Computed values

compound; symmetry; case; experiment; theory; remark; theoretical band gap [eV]
ScWN3; Ama2; on the lattice of YWN3; -; LDA; -; 1.03
MgZr2Rh3; P4/mmm; -; -; HSE06; -; 0.00
CaN2Zr; R-3m; at 3 GPa; -; r2SCAN+rVV10; -; 0.77
ordered Mg0.5Zn0.5La2; P4/mmm; -; -; BEEF-vdW; -; 0.00
In3Ru6TaZr2; Cmmm; -; -; HSE06; -; 0.00
In2S3; C2/m; -; In2S3 (I41/amd): band gap = 2.12 eV (powder, optical characterisation); CAM-B3LYP+SOC; -; 4.33
BPPt4; P4/mmm; -; -; HSEsol; -; 0.00
AuBaCd2Zn; I4mm; at the lattice parameters of BaMg2AuZn; -; HISS; -; 0.00
rhombohedral BiFeO3; -; +1% biaxial strain parallel to (10-10); -; HSE06; -; 3.56
ordered Mg0.5Zn0.5O; P-4m2; +2% biaxial strain parallel to (001); Mg0.5Zn0.5O (alloy): band gap = 4.5 eV (film, metastable solid solution); HSE06; -; 3.46
InPS; P21/m; -; -; HSE06; -; 0.00
SrSnPbTe3; Imm2; -; -; SCAN+rVV10; -; 0.99
BrH3Si; Cmc21; at 4 GPa; -; PBE0; -; 6.14
Mg4BiSbN6; Cm; -; -; evGW@r2SCAN; -; 2.37
AgInTiZn; Cmm2; -; -; r2SCAN; -; 0.00
Ca2P2Sr; P-3m1; -; -; DSH; -; 2.76
Rh6VW; P4/mmm; -; -; LDA; -; 0.00
ordered In0.75Al0.25As; P-43m; -; -; r2SCAN; -; 0.70
Al3In4P7; R3m; -; -; PBEsol+D3(BJ); -; 1.14
AgF6GaIn2; P-3m1; -; -; r2SCAN+SOC; -; 3.12
Ga3Ge; Fm-3m; -; -; vdW-DF-cx; -; 0.00
BiGeMg2P3Si; P1; -; -; DD-RSH-CAM; -; 1.43
AgAuBaF6; C2; +2.25% shear, axes [001] and [010]; -; HSE06; doubtful: the k-points may have missed a band edge, or a crossing of bands; 2.66
La3SSb2; P-3m1; -; -; HISS; -; 0.00
AgAlCaTe3; P1; -; -; DD-RSH-CAM; -; 2.09
In3ScSe6; R3; at the lattice parameters of ScIn3S6; -; M08-SO; -; 3.87
fluorite-type O2Pb; -; -; O2Pb (β, P42/mnm): optical gap = 1.7 eV; HSE06; -; 0.00
Mg3MoN4; Pmn21; -; -; HSE06; -; 4.34
TiNbWAl; P4mm; at 2.5 GPa; -; HSE06; -; 0.00
TlCdInI2Br4; C2; -; -; TM; -; 2.21
LiMg2NS; P4/mmm; -; -; PBEsol; -; 1.68
GeNiZr half-Heusler; -; +3% biaxial strain parallel to (001); -; evGW0@r2SCAN; -; 1.18